Calculated properties

Mo3S2Te4 (P3m1), at 3 GPa by PET-OMAD-S+D3(BJ) (machine-learned potential) => volume 20 Å³/atom
Mo4RhPt (F-43m) by TM => volume 16 Å³/atom
cubic monocalcium silicate perovskite, -0.75% biaxial strain in the (001) plane by AM05 => volume 9 Å³/atom; vs measured: unstrained CaSiO3 (P-1): volume = 12.18 Å³/atom (diffraction)
Mg2Zn2SSe3 (P-421m) by SevenNet-0+D3(BJ) (machine-learned potential) => volume 23 Å³/atom
Ti3Co2Cu2 (I4/mmm), at 9 GPa by EAM (force field) => volume 13 Å³/atom
Be2Zn3S5 (R3m) by r2SCAN => volume 18 Å³/atom
C18H10Cl2 (P-1) by r²SCAN+D3(BJ) => volume 10 Å³/atom; vs measured: volume = 10.80 Å³/atom (293 K, diffraction)
FePd8 (I4/mmm), no spin by r2SCAN => volume 14 Å³/atom
Co3Al4 (I4/mmm) by rVV10 => volume 13 Å³/atom
Ta2GeSeTe (P3m1) by r²SCAN+rVV10 => volume 22 Å³/atom
In4CuO7 (C2/m) by HSE06 => volume 14 Å³/atom
ReFeCoGe (F-43m) by MACE-MPA-0 (machine-learned potential) => volume 13 Å³/atom
Ag2HgPbS2Te2 (C2), -1% uniaxial strain along [010] by PBEsol => volume 29 Å³/atom
Zn2SiO4 (I-42d), at 2.5 GPa by r2SCAN => volume 11 Å³/atom; vs measured: Zn2SiO4 (R-3) at ambient pressure: volume = 12.42 Å³/atom (diffraction)
KScRu2O6 (P4/mmm) by PBEsol => volume 11 Å³/atom
Sr2Pd4As3 (I-4m2), -0.5% biaxial strain in the (001) plane by PET-OMat-S (machine-learned potential) => volume 21 Å³/atom
C13H12N2O2 (P-1) by PET-OMat-S+D3(BJ) (machine-learned potential) => volume 10 Å³/atom; vs measured: volume = 10.06 Å³/atom (298 K, diffraction)
Ta3Pb (I-42m) by PBEsol => volume 20 Å³/atom
Cu2CdSnSeTe3 (Cm) by r2SCAN => volume 29 Å³/atom
AuVS2 (R-3m), at 15 GPa by PBEsol => volume 14 Å³/atom; vs measured: AuVS2 (P63/mmc) at ambient pressure: volume = 16.49 Å³/atom (diffraction)
H4Hg2N2BrCl (Pmm2), +1.2% biaxial strain in the (001) plane by PBEsol => volume 16 Å³/atom
Hf4NbN4 (I4/m) by PET-OMAD-S (machine-learned potential) => volume 12 Å³/atom
La2CoN3 (Immm) by MACE-MPA-0 (machine-learned potential) => volume 15 Å³/atom
Ni3O (P6322) by LDA (remark: doubtful) => volume 10 Å³/atom